| Formula | Space group | System | Theory | Remark | Result | measured |
|---|---|---|---|---|---|---|
| ZrTaSi | P4/nmm, No. 129 | neutral vacancy on the Ta sublattice (V_Ta), 24-atom cell | HSE03+SOC | - | density of states within about 0.4 eV of the Fermi level 0.459 states/eV per atom | - |
| Ti7PtAg4 | C2/m, No. 12 | - | EAM (force field) | doubtful: it relaxed to a cell whose proportions differ from the given one's by over 8% | volume 17 Å³/atom | - |
| ZrRuAl | P-62m | (10-10) surface, 14.7 Å film | DFT-HSE06 | - | calculated band gap 0.0 eV | - |
| H2CuSe2O6 | P21/c, No. 14 | - | LC-ωPBE | not the ground state | calculated gap between filled and empty levels 8.733 eV; largest spin moment on one atom 0.769 μB | - |
| TaNbW6 | Cmmm, No. 65 | neutral C in an interstitial position (C_i), 32-atom cell, from the pure elements | DFT-PBEsol | - | defect formation energy 1.2 eV | - |
| V3MnO8 | C2 | neutral O vacancy (site 1 of 4), 24-atom cell | DFT-PBEsol | not the ground state | mean outward shift of the defect site's first shell of neighbours -0.223 Å; largest shift of a host atom 0.376 Å | - |
| Ni5Si (010) | Cmmm, No. 65 | 20.4 Å film | AM05 | - | work function 4.6 eV | - |
| Zr4Sn2CN | P-3m1, No. 164 | neutral vacancy on the Zr sublattice (V_Zr) (next to 3 N), 32-atom cell | DFT-r2SCAN | - | mean outward shift of the defect site's first shell of neighbours 0.097 Å; largest shift of a host atom 0.101 Å | - |
| RhAuCu14 | Amm2, No. 38 | neutral Au on the Cu site (Au_Cu) (site 1 of 7), 48-atom cell | DFT-r2SCAN | - | density of states within about 0.4 eV of the Fermi level 0.364 states/eV per atom | - |
| Sc5Si3 | P63/mcm, No. 193 | In dopant on a Sc site (In_Sc) (8-fold site), 1 in 30 | DFT-r2SCAN | - | substitution energy 1.7 eV | - |
| Sc2W2C3 (001) | C2/m, No. 12 | 10.3 Å film | DFT-PBEsol | - | density of states within about 0.2 eV of the Fermi level 0.619 states/eV per atom | - |
| Ti5Au2Al | I4/mmm | - | DFT-PBEsol | - | volume 16 Å³/atom | - |
| LiH2SeI | Pmma, No. 51 | Sb dopant on a Se site (Sb_Se), 1 in 8 | DD-r2SCANH | doubtful | calculated widest gap near the Fermi level 3.017 eV | - |
| UMoB4 | Cmmm, No. 65 | - | PBEsol+SOC | - | density of states within about 0.4 eV of the Fermi level 0.820 states/eV per atom; largest orbital moment on one atom, in size 0.201 μB | - |
| 1T-tin diselenide | - | Si dopant on a Sn site (Si_Sn), 1 in 9 | DFT-HSE06 | - | calculated widest gap near the Fermi level 1.188 eV; calculated gap between filled and empty levels 1.188 eV | undoped SnSe2 (1T layered hexagonal (trigonal), P-3m1): band gap = 1.0 eV (optical absorption) |
| Zr2Mo2SiGe | P21/m, No. 11 | - | DFT-PBEsol | - | energy of formation -0.7 eV/atom | - |
| Fe2Pd8Au (100) | C2/m, No. 12 | 13.2 Å film | PBEsol+DMFT | - | largest lasting moment of a d shell in the paramagnet 3.211 μB; largest instantaneous moment of a d shell 3.287 μB | - |
| WMo3Ru12 | P-6m2 | neutral Mo-on-Ru antisite (next to 3 Mo, 8 Ru and 1 W), 48-atom cell, from the pure elements | r2SCAN+D3(BJ)-ATM+SOC | doubtful: it includes the strain energy of another functional's geometry | defect formation energy 0.5 eV | - |
| Ca4PtAu | - | (001)-cut slab, about 11 Å thick (on the ordered crystal's own axes), with Eu for the outermost Ca | DFT-r2SCAN | - | work function 2.7 eV | - |
| Sc4Mo4Cr15Co | R3m, No. 160 | - | DFT-HSE06 | - | density of states within about 0.4 eV of the Fermi level 0.547 states/eV per atom | - |
| InAlS2 | C2/m, No. 12 | - | rMS-RPBEl | - | density of states within about 0.4 eV of the Fermi level 0.063 states/eV per atom | - |
| CrAlF6 | R-3 | neutral Cu interstitial, 32-atom cell | DD-PBE0 | - | calculated widest gap near the Fermi level 3.534 eV; calculated gap between filled and empty levels 0.000 eV; net spin moment of the cell 13 μB; largest spin moment on one atom 3.176 μB | - |
| Y2Tl2SSe3 | P3m1, No. 156 | neutral vacancy on the Y sublattice (V_Y) (next to 6 Se), 32-atom cell | DFT-PBEsol | doubtful | net spin moment of the cell 0.103 μB; largest spin moment on one atom 0.015 μB | - |
| Sn3Ge11Si2 | P3m1, No. 156 | Al dopant on a Sn site (Al_Sn) (site 1 of 3), 1 in 9 | DFT-HSE06 | - | calculated gap between filled and empty levels 0.000 eV | - |
| TiMoMn4 | F-43m | Sc substituting for Ti, 1 in 4 | SCAN | doubtful: it includes the strain energy of another functional's geometry | substitution energy 0.8 eV | - |
| In2NAs (110) | Pmc21, No. 26 | 6.7 Å film | DFT-r2SCAN | - | surface energy 0.6 J/m2 | - |
| HfPd6Ag | P4/mmm, No. 123 | Pt dopant on a Pd site (Pt_Pd) (next to 4 Ag and 8 Pd), 1 in 24 | DFT-r2SCAN | - | substitution energy 0.0 eV | - |
| SnGeSSe (100) | Pmmn, No. 59 | 4.0 Å film | HSE06+BSE | - | binding energy of the lowest direct exciton 0.658 eV; energy of the lowest bright exciton 1.485 eV | - |
| Y2HfO5 | C2/c, No. 15 | In dopant on a Hf site (In_Hf), 1 in 4 | DFT-r2SCAN | - | calculated widest gap near the Fermi level 4.963 eV; calculated gap between filled and empty levels 0.000 eV | - |
| Hf4S4SeTe3 | P1, No. 1 | P dopant on a Te site (P_Te) (site 3 of 3), 1 in 6 | r2SCAN-L | doubtful: the average over energy may be far from the value at the Fermi level itself, and can even change the other way | density of states within about 0.4 eV of the Fermi level 0.179 states/eV per atom | - |
| ZrCuAl | P31m, No. 157 | neutral vacancy on the Zr sublattice (V_Zr), 27-atom cell | DFT (LDA) | - | density of states within about 0.4 eV of the Fermi level 0.616 states/eV per atom | - |
| perovskite calcium metaplumbate (001) | - | 8.5 Å film | MS0 | - | electron affinity 5.1 eV | - |